First-principles data

A two-dimensional crystal of CaTlSCl in R3m (layer count 1) was studied in HSE06, where its calculated minimum direct energy gap equals 3.998 eV and its hole effective mass mh* harmonically averaged over directions equals 5.549 m_0.

Within HSE12s, a Ca2AgAuAs2(11-20) slab in P-6m2 (6.6 Å thin film) is found to have a calculated minimum direct energy gap of 0.601 eV.

MgZnTe2 in I-42d was studied in r2SCAN, where its calculated minimum direct energy gap equals 2.417 eV.

Within HSE06, a (11-20)-cut slab of Rb3HCl2 (approx. thickness: 9 Å, orientation: {110} (parent cubic basis), substitution: K for outermost Rb) is found to have a calculated minimum direct energy gap of 3.639 eV.

Ga2Al2BAs5 in R3m was studied in OFR2, where its calculated minimum direct energy gap equals 0.177 eV.

Within HSE06, a LuInO3(100) slab in Pnma (11.4 Å thin film) is found to have a calculated minimum direct energy gap of 3.231 eV.

Within sX-LDA, ThNF in R-3m is found to have a calculated minimum direct energy gap of 2.906 eV. When it is measured, the band gap is 3.0 eV (approximate experimental value).

A sheet of Mo2STe3 in C2/m (2 layers) was studied in HSE06, where its calculated minimum direct energy gap equals 1.491 eV.

a perovskite LaYO3(100) slab (12.1 Å thin film) was studied in HSE06, where its calculated minimum direct energy gap equals 4.446 eV.

Within LDA, a two-dimensional crystal of Cu2SnBr6 in R-3 (N = 3 layers) is found to have a calculated minimum direct energy gap of 0.384 eV.

Within HSE06, a SrSnF6(001) slab in Fm-3m (13.1 Å thin film) is found to have a calculated minimum direct energy gap of 7.490 eV.

a scheelite-type BaMoO4(001) slab in I41/a (9.5 Å thin film) was studied in HSE06, where its calculated minimum direct energy gap equals 5.628 eV. As measured, bulk BaMoO4 (scheelite, I41/a) has an optical gap of 4.3 eV (powder, solid-state synthesis at 900 C, crystallite size 154 nm, UV-Vis absorption).